Compound, Space group, measured, Functional, V/N [Å³ per atom]
Ga5CoGd, P4/mmm, -, r²SCAN, 17.1
Pd3Ni7, C2/m, -, OFR2, 11.8
Er3PrS6, P21/m, -, HSE06, 23.2
TlBiS2, R-3m, "volume = 26.59 Å³/atom (295 K, diffraction)", r²SCAN, 27.3